formula, symmetry, system, measured, method, remark, result
B2 CoGa, -, -, volume 11.98 Å³/atom (diffraction), LAK, -, volume 12.0 Å³/atom
Bi₂La₃Se, Immm, lattice parameters set to La₃Bi₂Te values, -, HSE06, -, computed band gap 0.00 eV
BrHIY, P6₃mc, at p = 2 GPa, -, rVV10, without LO-TO splitting, highest zone-center phonon frequency 1036 cm-1
AgHg2GaSe4, I-42m, -, -, ωB97X, -, computed smallest direct gap 4.433 eV
Rh₃Zn, I4/mmm, -, -, r2SCAN+rVV10, -, formation energy -0.19 eV/atom
BaSr2Ca2Mg, I-4m2, -, -, PBEsol, -, volume 43.8 Å³/atom
B₂Co₂MnNi, Fmm2, shear strain of +0.75% between the [001] and [100] directions, -, AM05, -, net magnetic moment 0.81 μB/atom
Cl₄LiY, C2/m, -, -, HSE06+D3, -, shortest distance from Li to its first shell of neighbours 2.598 Å; longest distance from Li to its first shell of neighbours 2.681 Å
Mo₂Te₈TiV, Pmm2, -, -, r2SCAN+rVV10, -, density of states within about 0.4 eV of the Fermi level 0.519 states/eV per atom; spin polarisation near the Fermi level -7.28 %; largest spin moment on one atom 1.287 μB
CsIO₆Pd, P312, -, -, PBEsol, -, elastic constant C33 56.94 GPa; elastic constant C44 11.79 GPa; Poisson's ratio (Hill average) 0.310; longitudinal speed of sound in a polycrystal 4.135 km/s; transverse speed of sound in a polycrystal 2.169 km/s; elastic Debye temperature 278.8 K
Ba₄ClSbTe₂, I4/mmm, -, -, LDA, without LO-TO splitting, highest zone-center phonon frequency 124 cm-1
AlBi₂O₆Sc, R3, -, -, LDA, -, highest zone-centre vibration of the computed cell 709.9 cm⁻¹; energy of mixing from BiAlO3 and BiScO3 in the R3c structure 3.293 meV/atom